We ran HISS on tetragonal Pb$_2$MnO$_4$ (space group P-42$_1$c) (geometry: r2SCAN+U) and found that its theoretical band gap is 2.9 eV.

We ran r2SCAN+rVV10, corrected for spin-orbit coupling on trigonal RbAg$_2$SbS$_4$ (space group P3$_2$21) and found that its theoretical band gap is 1.0 eV.

When NaBO2 (space group R-3c) is calculated with HSE06, the theoretical band gap is 5.9 eV.

In the lab, Y2S3 (P21/m) shows a band gap of 2.58 eV (monoclinic). When delta-Y2S3 (space group P21/m) is calculated with vdW-DF2, the theoretical band gap is 1.7 eV.

In the lab, ZrSe3 (P21/m) shows an optical gap of 1.25 eV (ZrSe3 type). We ran PBE0 on ZrSe3 (space group P21/m) (on the r2SCAN+rVV10 structure) and found that its theoretical band gap is 1.7 eV.

Experiment gives Cu4O3 (I41/amd) a band gap of 1.5 eV (film, optical absorption). We ran r2SCANh on paramelaconite (Cu$_4$O$_3$) (r2SCAN-optimized structure) and found that its theoretical band gap is 1.8 eV.

When antifluorite dipotassium sulfide (based on the r²SCAN-rVV10 crystal structure) is calculated with HSE06, the theoretical band gap is 3.4 eV.

When columbite calcium metaniobate (r2SCAN-optimized structure) is calculated with PBEsol-1/2, the theoretical band gap is 5.3 eV.

When monoclinic CsSbS$_2$ (space group P2$_1$/c) (based on the r²SCAN-rVV10 crystal structure) is calculated with HSE06, the theoretical band gap is 2.6 eV.

In the lab, CdIn2S4 (Fd-3m) shows a band gap of 2.3 eV (spinel). When cubic cadmium thioindate (space group Fd-3m) (r2SCAN-optimized structure) is calculated with r2SCAN0, the theoretical band gap is 3.2 eV.

As measured, Bi2O3 (P21/c) has a band gap of 2.8 eV (approximate). We ran G0W0 from r2SCAN on bismite (bismuth trioxide) (r2SCAN-optimized structure) and found that its theoretical band gap is 3.6 eV.

When hexagonal potassium enneahydridorhenate (space group P-62m) (r2SCAN-optimized structure) is calculated with B3LYP, the theoretical band gap is 6.8 eV.